DFT results

r2SCAN run on CaO in P63/mmc finished: average volume per atom = 13.8 A^3/atom; vs experiment: CaO (Fm-3m): volume 13.94 Å³/atom (298 K, diffraction)
r2SCAN+rVV10 run on BeCO3 in P3121 finished: calculated VBM–CBM gap = 6.66 eV